DFT results

[DFT-r2SCAN] Ir5Ni3 (I-4m2), ε_biax = -1.6% in the (001) plane: a = 3.652 Å, length of lattice vector c = 15.32 Å, mass per unit volume = 18.48 g cm⁻³, average distance from each atom to its closest neighbor = 2.584 Å, shortest Ni–X distance (X in the first shell) = 2.582 Å, longest Ni–neighbour distance in the first coordination sphere = 2.701 Å
[DFT-r2SCAN] Sn5Ge3O8 (I4mm), on the lattice of Pb5Ge3O8: average distance from each atom to its closest neighbor = 2.140 Å, mean bond length between the Sn site and its 4 nearest neighbours = 2.242 Å
[DFT-r2SCAN] SrCaWO5 (P1): average volume per atom = 16.2 Å³ per atom
[DFT-HSE06] ErLuNi2Ga4 (Amm2): total magnetic moment per atom = 0.40 μB per atom
[BEEF-vdW] Co3Ni3In2 (R3m): electronic density of states near the Fermi level (within about 0.2 eV) = 1.476 states/eV per atom, DOS spin polarization near E_F = -67.92 %, highest spin magnetic moment among all atomic sites = 1.826 μ_B
[DFT-HSE06] Pb2CdS2Se (Imm2): average volume per atom = 25.5 Å³ per atom
[HSE12s] Ba2TaO4 (I4/mmm): average volume per atom = 15.7 Å³ per atom
[PET-OMat-S (machine-learned potential)] DyRu2Pb2 (I4/mmm) (remark: without LO-TO splitting): ω_max(Γ) = 214 1/cm
[HSE06+D3(BJ)] C40H42 (P-1), at 1 GPa: electron band mass = 2.55 m₀
[DFT (LDA)] chloroform (CHCl3) (P63), under 3 GPa pressure (remark: doubtful): hole effective mass m_h* harmonically averaged over directions = 2.543 m₀
[DFT-HSE06] AgAuZnSiTe4 (I-4): calculated min. direct gap = 0.652 eV
[rev-vdW-DF2] VSnSe4 (C2/m), same cell size and shape as VPtSe4: electronic density of states near the Fermi level (within about 0.2 eV) = 0.551 states/eV per atom, DOS spin polarization near E_F = 34.63 %, highest spin magnetic moment among all atomic sites = 0.705 μ_B
[MACE-MPA-0 (machine-learned potential)] NiAu5 (P2/m) (remark: without LO-TO splitting): ω_max(Γ) = 145 1/cm
[DFT-PBEsol] CePtPO (P4/nmm): formation enthalpy = -1.95 eV/atom
[MACE-MPA-0 (machine-learned potential)] copper zinc germanium sulfide (Cu2ZnGeS4) (Ama2): formation enthalpy = -0.37 eV/atom
[DFT-PBEsol] Ag4Sn (C2/m), (100) biaxial strain, ε_∥ = +3.6%, ε_⊥ = 0: calculated band gap = 0.00 eV
[vdW-DF-cx] Cu3NO3Se (R3c) (remark: doubtful: it includes the strain energy of another functional's geometry): formation enthalpy = 0.02 eV/atom
[DFT (LDA)] 6R-tantalum diselenide (R3m), under 3 GPa pressure: average volume per atom = 19.3 Å³ per atom; vs experiment: TaSe2 (P63/mmc) at ambient pressure: volume 21.67 Å³/atom (diffraction)
[DFT-HSE06] Nb2CoAl4 (Cm), ferromagnetic: calculated band gap = 0.00 eV
[DFT-PBEsol] Fe2NiRhGe8 (Immm): formation enthalpy = -0.11 eV/atom
[mBEEF] HfVO4 (C2/m), ε_biax = +1.6% in the (001) plane: highest spin magnetic moment among all atomic sites = 1.077 μ_B
[SG4] tetragonal TaRu, under uniaxial strain of -0.75% in the [001] direction: electronic density of states near the Fermi level (within about 0.2 eV) = 0.978 states/eV per atom, average electron speed at the Fermi level = 4.865 10⁵ m/s, E_strain = 0.461 meV/atom, tension-positive uniaxial stress = -1.383 GPa
[DFT-r2SCAN] YRu3Si2 (P6/mmm), ε_biax = +1% in the (10-10) plane: E_strain = 3.082 meV/atom, avg. in-plane stress (+ = tension) = 3.216 GPa
[PET-MAD-S 1.6+D3(BJ) (machine-learned potential)] SrMg3PbN4 (P-1), P1 atomic arrangement with 27% mixed pairs: Debye temperature derived from elastic moduli = 425.1 K